Simulation summary

LuGa2AlO6 (R3) by DFT-r2SCAN (remark: without LO-TO splitting) -> highest zone-center phonon 706 cm⁻¹
CsCl-type TaMo, +5.4% shear, axes [001] and [110] by EAM (force field) (remark: without LO-TO splitting) -> highest zone-center phonon 198 cm⁻¹
Sb2GaP2As (P3m1) by PET-MAD-S 1.6 (machine-learned potential) (remark: doubtful: it relaxed to a cell whose proportions differ from the given one's by over 8%; without LO-TO splitting) -> highest zone-center phonon 413 cm⁻¹
B2 ScRu, at a pressure of 16 GPa by MACE-MPA-0 (machine-learned potential) (remark: without LO-TO splitting) -> highest zone-center phonon 199 cm⁻¹
Ti2NbVSi4 (#25) by PET-OMat-S (machine-learned potential) (remark: without LO-TO splitting) -> highest zone-center phonon 397 cm⁻¹
Ni2SiAl (#123) by DFT (LDA) (remark: without LO-TO splitting) -> highest zone-center phonon 374 cm⁻¹
Mg2ZnO3 (P-3m1) by DFT-PBEsol (remark: without LO-TO splitting) -> highest zone-center phonon 615 cm⁻¹
beta-tridymite SiO2 (P63/mmc), +1.6% uniaxial strain along [0001], other dimensions held by DFT-PBEsol (remark: without LO-TO splitting) -> highest zone-center phonon 1216 cm⁻¹; vs lab value: unstrained SiO2 (rutile (stishovite), P42/mnm): highest zone-centre phonon = 967 cm⁻¹ (Raman scattering)
H2HfTeO6 (#148) by DFT-r2SCAN (remark: without LO-TO splitting) -> highest zone-center phonon 1353 cm⁻¹
ScAlB4 (#47) by PET-OMat-S (machine-learned potential) (remark: without LO-TO splitting) -> highest zone-center phonon 932 cm⁻¹
Cs3AgO (#194), -3% (10-10) biaxial strain by DFT-PBEsol (remark: without LO-TO splitting) -> highest zone-center phonon 330 cm⁻¹
rock-salt CsI, (001) in-plane biaxial strain of +3%, no out-of-plane cell relaxation by DFT-PBE (remark: without LO-TO splitting) -> highest zone-center phonon 55 cm⁻¹; vs lab value: unstrained CsI (Pm-3m): highest zone-centre phonon = 63.71 cm⁻¹ (measured phonon dispersion)
chalcopyrite CuGaSe2 (I-42d), at 4 GPa by SevenNet-l3i5 (machine-learned potential) (remark: without LO-TO splitting) -> highest zone-center phonon 254 cm⁻¹; vs lab value: CuGaSe2 (chalcopyrite, I-42d) at ambient pressure: highest zone-centre phonon = 273 cm⁻¹ (single crystal, E mode, Raman)
Li2ClF (#123) by PET-OMAD-S (machine-learned potential) (remark: without LO-TO splitting) -> highest zone-center phonon 502 cm⁻¹
Cu2TeSe (#187), -2% (0001) biaxial strain by MACE-MPA-0 (machine-learned potential) (remark: doubtful: it relaxed to a cell whose proportions differ from the given one's by over 8%; without LO-TO splitting) -> highest zone-center phonon 139 cm⁻¹
WC-type ZrTe, (0001) in-plane biaxial strain of +1.5%, no out-of-plane cell relaxation by MACE-MPA-0 (machine-learned potential) (remark: without LO-TO splitting) -> highest zone-center phonon 167 cm⁻¹
LiPtAgGa (F-43m) by DFT-PBE (remark: without LO-TO splitting) -> highest zone-center phonon 331 cm⁻¹
KF (Fm-3m), +2% uniaxial strain along [001], other dimensions held by DFT-PBEsol (remark: without LO-TO splitting) -> highest zone-center phonon 184 cm⁻¹; vs lab value: unstrained KF (Fm-3m): highest zone-centre phonon = 185.8 cm⁻¹
AlGaN2 (#156) by MACE-MPA-0 (machine-learned potential) (remark: without LO-TO splitting) -> highest zone-center phonon 698 cm⁻¹
AlBNP (#156), lattice parameters set to GaBNP values by DFT-r2SCAN (remark: without LO-TO splitting) -> highest zone-center phonon 808 cm⁻¹
TiSiC2 (#156) by DFT (LDA) (remark: without LO-TO splitting) -> highest zone-center phonon 837 cm⁻¹
ZrPtSi (#216) by DFT-PBEsol (remark: without LO-TO splitting) -> highest zone-center phonon 274 cm⁻¹
WO3 (#221), +1% (001) biaxial strain by AM05 (remark: without LO-TO splitting) -> highest zone-center phonon 570 cm⁻¹
TlBiBr4 (Cmmm) by PET-OMAD-S (machine-learned potential) (remark: without LO-TO splitting) -> highest zone-center phonon 154 cm⁻¹